Computed values

Crystal  Symmetry  System  Method  Remark  Result  measured
YMoC2  P6_3/mmc  on the lattice of ScMoC2  r2SCAN meta-GGA  -  average nearest-neighbor distance 2.175 angstrom; mean bond length between the Y site and its 6 nearest neighbours 2.357 angstrom  -
B2NP  P-4m2  -1.5% biaxial strain in the (110) plane  GGA-PBEsol  -  computed direct band gap 0.934 eV  -
Mg3BN3  P4/mmm  -  PET-OMat-S (machine-learned potential)  -  atomic volume 10.9 Å3/atom  Mg3BN3 (P63/mmc): volume = 12.46 Å³/atom (diffraction)
YGaO2Se  P4mm  -  SevenNet-0 (machine-learned potential)  -  lowest optical phonon frequency at Γ (imaginary shown as negative) 95.00 cm^-1  -
LuScAu2O6  P2/m  +4.5% biaxial strain in the (100) plane  PET-MAD-S 1.6 (machine-learned potential)  -  E_strained − E_unstrained 54.09 meV per atom; average in-plane normal stress (+ tensile, − compressive) 13.47 GPa  -
Hf3Ru2Ir  P4/mmm  -  r2SCAN meta-GGA  -  basal-plane ρe-ph at 300 K 27.37 uOhm cm; ρph(300 K) along c 36.72 uOhm cm; electron-phonon coupling parameter 0.508; electron mean free path at 300 K 6.885 nm  -
Ba4Hf3SnO12  P4/mmm  -  GGA-PBEsol  -  Hill-averaged shear modulus GH 103.5 GPa; E_VRH 256.9 GPa; Voigt-Reuss-Hill Poisson ratio ν_VRH 0.241; polycrystalline longitudinal elastic wave velocity vl 6.113 km s⁻¹; aggregate shear-wave velocity VS 3.572 km s⁻¹  -
Sc2GaCu3O6  C2/m  -  WC  doubtful: it includes the strain energy of another functional's geometry  enthalpy of formation -2.04 eV per atom  -
V2Co3Ni  Cmmm  at 10 GPa  r2SCAN meta-GGA  without LO-TO splitting  ω_max(Γ) 333 cm^-1  -
TaWSe2Te2  P3m1  +1% biaxial strain in the (0001) plane  r²SCAN+rVV10  -  lattice strain Δd/d0 of the (0001) planes -0.412 %  -
LiHfNO  Pmmn  -  LDA+U  -  computed VBM–CBM gap 1.84 eV  -
fluorite-type CrO2  Fm-3m  -  PET-OMat-S (machine-learned potential)  without LO-TO splitting  ω_max(Γ) 566 cm^-1  CrO2 (P42/mnm): highest zone-centre phonon = 682 cm⁻¹ (polarized Raman spectroscopy)
CsCaCO3F  P-6m2  on the lattice of CsPbCO3F  GGA-PBEsol  -  computed direct band gap 4.095 eV  -
Sr2PtZn  P4/mmm  -  GGA-PBEsol  -  electron-phonon resistivity at 300 K 20.8 uOhm cm  -
InGa2Zn  R-3m  -  GGA-PBEsol  -  direction-averaged ρλ 7.321 10⁻¹⁶ Ω m²; bulk resistivity × MFP, basal plane 6.678 10⁻¹⁶ Ω m²; out-of-plane (c-axis) ρλ product 9.066 10⁻¹⁶ Ω m²; Voigt-Reuss-Hill Poisson ratio ν_VRH 0.388; polycrystalline longitudinal elastic wave velocity vl 3.263 km s⁻¹; aggregate shear-wave velocity VS 1.394 km s⁻¹  -
SiGe7  P3m1  -  PET-MAD-S 1.6 (machine-learned potential)  -  atomic volume 22.6 Å3/atom  -